{"compound": "RhMo", "space_group": "P4/mmm, No. 123", "system": "-0.8% (001) biaxial strain", "method": "PET-OMat-S (machine-learned potential)", "volume [Å³/atom]": 14.6}
{"compound": "Ge₈Cd₂SeS₅Te₄", "space_group": "Cm, No. 8", "method": "DFT-PBEsol", "volume [Å³/atom]": 22.5}
{"compound": "MnP-type WP", "system": "+0.75% axial strain in the [010] direction", "method": "DFT-PBEsol", "volume [Å³/atom]": 14.4, "experiment": "unstrained WP (Pnma): volume 14.39 Å³/atom (diffraction)"}
{"compound": "Cu2TiN2", "space_group": "P-3m1", "method": "DFT-r2SCAN", "volume [Å³/atom]": 10.1}